Calculated properties

HfSSe (P3m1), +2% biaxial strain in the (0001) plane | optB88-vdW (remark: without LO-TO splitting) | ω$_{max}$(Γ): 280 cm⁻¹
Hg$_2$MgTe$_4$Zn (Pmm2, No. 25) | MACE-MPA-0 (machine-learned potential) (remark: without LO-TO splitting) | ω$_{max}$(Γ): 243 cm⁻¹
Hf$_2$SSe$_5$Zr (P3m1, No. 156), [0001] axis strained uniaxially by -0.5% | rVV10 (remark: without LO-TO splitting) | ω$_{max}$(Γ): 287 cm⁻¹
Cu3VSeS3 (R3m) | r2SCAN | unit-cell parameter a: 7.750 Å | lattice parameter c: 9.219 Å | crystallographic density D$_x$: 4.330 g/cm^3 | mean distance to the closest neighbouring atom: 2.248 Å | shortest bond length from Cu to its first coordination sphere: 2.273 Å | distance from Cu to its farthest first-shell neighbor: 2.733 Å
h-ScN (P63/mmc) | SevenNet-l3i5 (machine-learned potential) | volume: 13.6 Å³/atom; vs observed: ScN (Fm-3m): volume 11.46 Å³/atom (diffraction)
vacancy-ordered double perovskite cesium chloroplatinate | r2SCAN+rVV10 | calculated lowest direct band-gap energy E$_{dir}$: 2.249 eV; vs observed: optical gap 2.16 eV (powder)
BaCaCr$_2$O$_6$ (P4/mmm, No. 123), -3% (001) biaxial strain | r2SCAN (remark: not the ground state; doubtful) | net spin moment: 0.40 μ_B/atom
hexagonal GaInO$_3$ | LDA | static dielectric constant ε$_0$: 12.2
LiPdPt$_3$ (P2/m, No. 10) | PBEsol | D(E) averaged from about 0.4 eV below to about 0.4 eV above E$_F$: 0.825 states/eV per atom
LuO$_3$Y (P3m1, No. 156), under biaxial strain of +3.6% in the (0001) plane, other dimensions fixed | PBE | lowest ω$_{opt}$(Γ) (< 0 if imaginary): 104.4 cm⁻¹ | ⟨ε$_∞$⟩: 4.373 | static refractive index n(0) averaged over directions: 2.091 | birefringence n$_∥$ − n$_⊥$ relative to the optic axis: -0.022
W2CoNiSi2 (R-3m) | r2SCAN | D(E) averaged from about 0.2 eV below to about 0.2 eV above E$_F$: 0.313 states/eV per atom | spin polarisation in the vicinity of the Fermi level: 42.99 % | largest atomic spin magnetic moment: 1.170 μ_B
silicon carbide (SiC) (P$\bar{6}$m2, No. 187) | RPBE+D3 | D(E) averaged from about 0.2 eV below to about 0.2 eV above E$_F$: 0.283 states/eV per atom | ⟨v$_F$⟩: 10.95 10⁵ m/s
Cu$_3$Sn (P6$_3$/mmc, No. 194), [1$\bar{1}$00] axis strained uniaxially by +3% | LDA (remark: doubtful: the k-mesh, or the interpolation on it, may be too coarse; without LO-TO splitting) | ω$_{max}$(Γ): 232 cm⁻¹
Ga$_3$Ge (P6$_3$/mmc, No. 194) | PBEsol | calculated band gap E$_g$: 0.00 eV
SnGeO4 (F-43m) | PBE | calculated lowest direct band-gap energy E$_{dir}$: 1.809 eV
ordered In0.5Ga0.25Al0.25N (Pm), ε = +2% along [010], all other strain components zero | PBEsol | calculated band gap E$_g$: 0.58 eV